{"compound": "tetragonal PtAuAl4", "space_group": "P4/mmm", "method": "DFT (r2SCAN)", "n(Pt 5d) per atom summed over filled states": 9.0, "occupied Pt 5d band centre relative to E_F [eV]": -4.48, "n(Au 5d) per atom summed over filled states": 9.5, "occupied Au 5d band centre relative to E_F [eV]": -6.17, "n(Al 3p) per atom summed over filled states": 2.1, "occupied Al 3p band centre relative to E_F [eV]": -3.78}
{"compound": "orthorhombic Ti2Sb", "space_group": "Pnma", "method": "DFT (r2SCAN)", "average QTAIM charge of Ti [e]": 0.91, "average QTAIM charge of Sb [e]": -1.82}
{"compound": "cubic LiDyRhSb", "space_group": "F-43m", "method": "DFT (r2SCAN)", "first-neighbor distance r(Dy–Rh) [angstrom]": 2.86, "first-neighbor distance r(Li–Dy) [angstrom]": 2.86, "first-neighbor distance r(Li–Sb) [angstrom]": 2.86}
{"compound": "monoclinic Rb3Sr2RhO6", "space_group": "C2/m", "method": "r²SCAN shifted to the HSE06 gap", "n(0)": 2.25, "high-frequency dielectric constant ε_∞": 5.07, "refractive index at a wavelength of 589 nm": 1.47, "long-wavelength birefringence": 0.195, "double refraction for 589 nm light": 1.143, "E_onset (direct absorption, α = 1/μm) [eV]": 1.69}
{"compound": "tetragonal CsRbOsO4", "space_group": "I-4", "method": "r²SCAN+rVV10", "first-neighbor distance r(Os–O) [angstrom]": 1.77, "first-neighbor distance r(Rb–O) [angstrom]": 2.79, "first-neighbor distance r(Cs–O) [angstrom]": 2.98}
{"compound": "tetragonal Y4Sn2N", "space_group": "I4/mmm", "method": "DFT (r2SCAN)", "n(Y 4d) per atom summed over filled states": 1.8, "occupied Y 4d band centre relative to E_F [eV]": -2.62, "n(Sn 5s) per atom summed over filled states": 1.4, "occupied Sn 5s band centre relative to E_F [eV]": -7.71, "n(Sn 5p) per atom summed over filled states": 3.3, "occupied Sn 5p band centre relative to E_F [eV]": -2.26}
{"compound": "Hf2TiAuC", "space_group": "P4/mmm", "method": "DFT (r2SCAN)", "volume-normalized absorption cross section of a small nanosphere in water (400–700 nm) [μm²/μm³]": 12, "volume-normalized absorption cross section of a small nanosphere in water (700–1350 nm) [μm²/μm³]": 4.0}
{"compound": "monoclinic Pt3GaSi2", "space_group": "P21/m", "method": "DFT (r2SCAN)", "worst-axis resistivity scaling figure of merit ρ_0 × λ [×10⁻¹⁶ Ω m²]": 27.8}
{"compound": "triclinic AgMn(PO4)2", "space_group": "P-1", "method": "r²SCAN+U", "electric field gradient V_zz at Ag [×10²¹ V/m²]": -9.83, "silver electric field gradient (EFG) asymmetry parameter": 0.34, "electric field gradient V_zz at Mn [×10²¹ V/m²]": -1.67, "manganese electric field gradient (EFG) asymmetry parameter": 0.58, "modulus of the manganese nuclear quadrupole coupling e²Qq/h [MHz]": 13.3, "highest pure quadrupole resonance frequency of manganese [MHz]": 3.78}
{"compound": "orthorhombic ordered CaSe0.8S0.2", "space_group": "Immm", "method": "GW (G₀W₀@r²SCAN)", "calculated energy band gap [eV]": 4.03}
{"compound": "monoclinic Rb2K2Sb2O5", "space_group": "Cm", "method": "r²SCAN shifted to the HSE06 gap", "589 nm refractive index along an indicatrix axis inclined at 18° to a": 1.76, "refractive index at 589 nm at 26° to the c axis": 1.84, "index of refraction for b-polarized light (589 nm)": 1.85}
{"compound": "tetragonal Ba2NiRhSi2", "space_group": "P-4m2", "method": "r²SCAN+rVV10", "largest local spin moment inside an integration sphere [μ_B]": 0.21}
{"compound": "orthorhombic Y2Zn3Sn", "space_group": "Pmm2", "method": "DFT (r2SCAN)", "density of electronic states at ε_F [per eV per atom]": 0.62}
{"compound": "tetragonal ScMg2Zn", "space_group": "I4/mmm", "method": "DFT (r2SCAN)", "remark": "metallic, and in good metals electrons carry most of the heat", "Wiedemann–Franz estimate of the electron thermal conductivity in PBEsol at 300 K [W/m-K]": 44, "B/G": 1.51, "longitudinal wave velocity [km/s]": 5.64, "shear-wave speed c_s [km/s]": 3.34, "Debye sound velocity v_D [km/s]": 3.70, "T_D [K]": 405, "theoretical minimum κ_L [W/m-K]": 0.92}
{"compound": "trigonal AgCuSnF6", "space_group": "P-31c", "method": "DFT (r2SCAN)", "bulk modulus (K) [GPa]": 34.7}
{"compound": "tetragonal Sr2Au4Ge3Bi", "space_group": "P-4m2", "method": "DFT (r2SCAN)", "PDOS(E_F) of strontium 4d orbitals per eV per atom of Sr": 0.31, "PDOS(E_F) of gold 5d orbitals per eV per atom of Au": 0.13, "PDOS(E_F) of germanium 4s orbitals per eV per atom of Ge": 0.073, "PDOS(E_F) of germanium 4p orbitals per eV per atom of Ge": 0.54, "PDOS(E_F) of bismuth 6s orbitals per eV per atom of Bi": 0.054, "PDOS(E_F) of bismuth 6p orbitals per eV per atom of Bi": 0.47}
{"compound": "cubic Sr2PtZrO6", "space_group": "Fm-3m", "method": "DFT (r2SCAN)", "average QTAIM charge of Sr [e]": 1.64, "average QTAIM charge of Pt [e]": 1.69, "average QTAIM charge of Zr [e]": 2.61, "average QTAIM charge of O [e]": -1.26}
{"compound": "Cs2MnF6", "space_group": "Fm-3m", "method": "r²SCAN+U", "B/G": 2.62, "longitudinal wave velocity [km/s]": 2.65, "shear-wave speed c_s [km/s]": 1.34, "Debye sound velocity v_D [km/s]": 1.50, "T_D [K]": 165, "theoretical minimum κ_L [W/m-K]": 0.40}
{"compound": "hexagonal RaGa2", "space_group": "P6/mmm", "method": "DFT (r2SCAN)", "average QTAIM charge of Ra [e]": 1.23, "average QTAIM charge of Ga [e]": -0.62}
{"compound": "monoclinic Na3Nd2DyTe6", "space_group": "C2/m", "method": "r²SCAN+rVV10 shifted to the HSE06 gap", "n(0)": 2.64, "high-frequency dielectric constant ε_∞": 6.98, "refractive index at a wavelength of 589 nm": 3.02, "long-wavelength birefringence": 0.176, "double refraction for 589 nm light": 0.331, "E_onset (direct absorption, α = 1/μm) [eV]": 2.71}
{"compound": "rhombohedral Na3Nd3ZrSe8", "space_group": "R-3m", "method": "r²SCAN+rVV10", "first-neighbor distance r(Zr–Se) [angstrom]": 2.74, "first-neighbor distance r(Nd–Se) [angstrom]": 2.93, "first-neighbor distance r(Na–Se) [angstrom]": 2.99}
{"compound": "Bi2Cu2ScO4Se2", "space_group": "I4/mmm", "method": "r²SCAN+rVV10", "n(Bi 6s) per atom summed over filled states": 1.7, "occupied Bi 6s band centre relative to E_F [eV]": -9.46, "n(Bi 6p) per atom summed over filled states": 1.5, "occupied Bi 6p band centre relative to E_F [eV]": -4.72, "n(Cu 3d) per atom summed over filled states": 9.7, "occupied Cu 3d band centre relative to E_F [eV]": -2.56}
{"compound": "cubic AlW4S8", "space_group": "F-43m", "method": "DFT (r2SCAN)", "volume-normalized absorption cross section of a small nanosphere in water (400–700 nm) [μm²/μm³]": 5.6, "volume-normalized absorption cross section of a small nanosphere in water (700–1350 nm) [μm²/μm³]": 0.63}
{"compound": "Y2MgSi2", "space_group": "P4/mbm", "method": "DFT (r2SCAN)", "unscreened Drude plasma frequency ħω_p [eV]": 2.74, "minimum unscreened plasma energy over polarizations [eV]": 2.40, "position of the lowest plasmon resonance [eV]": 14.61, "solar absorptance at zero transmittance [%]": 53, "daylight transmission at 10 nm thickness [%]": 22, "hyperbolic bandwidth [eV]": 0.00}
{"compound": "tetragonal EuNi2P2", "space_group": "I4/mmm", "measured": "plasma energy 3.9 eV (single crystal, infrared reflectivity)", "method": "DFT (r2SCAN)", "Drude plasma energy ħΩ_p [eV]": 3.47, "v_F,rms [×10⁵ m/s]": 3.33, "ρ_0λ product [×10⁻¹⁶ Ω m²]": 14.2, "smallest principal plasma frequency [eV]": 3.11, "ω_p,max [eV]": 3.64, "resistivity × MFP along the best axis [×10⁻¹⁶ Ω m²]": 13.3}
{"compound": "cubic double perovskite Sr2MnWO6", "space_group": "Fm-3m", "method": "r²SCAN + spin-orbit coupling", "magnetocrystalline anisotropy K [MJ/m³]": -0.065, "MCA energy [meV per magnetic atom]": -0.053}
{"compound": "rhombohedral SrMgAu4Sn2", "space_group": "R-3m", "method": "DFT (r2SCAN)", "unscreened Drude plasma frequency ħω_p [eV]": 4.61, "minimum unscreened plasma energy over polarizations [eV]": 2.76, "position of the lowest plasmon resonance [eV]": 11.72, "quasi-static Q_LSPR (−ε_1/ε_2) at 633 nm": 0.46, "solar absorptance at zero transmittance [%]": 31, "daylight transmission at 10 nm thickness [%]": 24}
{"compound": "monoclinic Pb3(IO3)2Cl4", "space_group": "C2/c", "method": "DFT (r2SCAN)", "average QTAIM atomic volume of Pb [Å³]": 21.7, "average QTAIM atomic volume of I [Å³]": 17.7, "average QTAIM atomic volume of Cl [Å³]": 29.0, "average QTAIM atomic volume of O [Å³]": 14.9}
{"compound": "tetragonal Zr3S", "space_group": "I-4", "method": "DFT (r2SCAN)", "ΔE_f [eV/atom]": -0.88}
{"compound": "Li3CuV4O12", "space_group": "C2", "method": "DFT (r2SCAN)", "m_e* (7° from [001]) [m0]": 2.1, "m_e* at 7° from the (100) plane normal [m0]": 5.1, "m_e* along b [m0]": 5.3}
{"compound": "Ba2YInSe5", "space_group": "Cmc21", "measured": "band gap 2.31 eV (powder, diffuse reflectance)", "method": "GW (G₀W₀@r²SCAN)", "calculated energy band gap [eV]": 2.52}
{"compound": "monoclinic RhAsP", "space_group": "P21/c", "method": "hybrid DFT (HSE06)", "calculated energy band gap [eV]": 0.54}